DFT results

MgZr2Si [P4/mmm] by MS2 => volume per atom 19.0 Å³/atom
HfFe2Pd9 [P-3m1] by vdW-DF-cx (remark: not the ground state) => magnetization M 0.71 μB/atom
LaCeIr2Ga6 [Amm2] by HSE06 (remark: doubtful: it includes the strain energy of another functional's geometry) => E_f -0.73 eV/atom
hexagonal lithium iodate, at p = 2.5 GPa by LDA => volume per atom 11.6 Å³/atom; vs expt.: LiIO3 (P63) at ambient pressure: volume 13.44 Å³/atom (diffraction)
MoNb5N6 [P-6m2] by PBEsol => bulk modulus B 346 GPa
Br4I3Cl [Imm2] by LDA => electron effective mass 0.87 m₀
CaCdGe [P4/nmm] by PBEsol (remark: without LO-TO splitting) => ω_max(Γ) 186 cm⁻¹
Ga4NP2Bi [Pmm2] by HSE06 (remark: without LO-TO splitting) => ω_max(Γ) 444 cm⁻¹